DFT results

Task: estimate the PBE+D3(BJ) result for TaSSe [P6_3mc].
Answer: volume 20.2 Å3/atom

As measured, ZrSi (Pnma) has a volume of 17.41 Å³/atom (diffraction).
Task: estimate the PET-OMAD-S (machine-learned potential) result for alpha-ZrSi.
Answer: volume 17.3 Å3/atom

Q: What does MACE-MPA-0 (machine-learned potential) give for Li6MnCl8 [Fm-3m]?
A: The volume is 18.9 Å3/atom.

Experimentally, SnTe (Fm-3m) has a volume of 31.11 Å³/atom (diffraction).
Q: What does DFT (LDA) give for rock-salt SnTe [Fm-3m]?
A: The volume is 30.8 Å3/atom.

Measurements on ThNi (Pnma) find a volume of 21.61 Å³/atom (diffraction).
Task: estimate the DFT-r2SCAN result for ThNi [Pnma].
Answer: volume 21.5 Å3/atom

Experiment gives HfTe5 (Cmcm) a volume of 32.95 Å³/atom (diffraction).
Q: What does PET-OMAD-S+D3(BJ) (machine-learned potential) give for HfTe5 [Cmcm]?
A: The volume is 29.3 Å3/atom.

Q: What does DFT-PBEsol give for HfZr2Si3N8 [P1]?
A: The volume is 11.6 Å3/atom.

Q: What does PET-OMat-S+D3(BJ) (machine-learned potential) give for Sc2InN3 [P-3m1]?
A: The volume is 11.7 Å3/atom.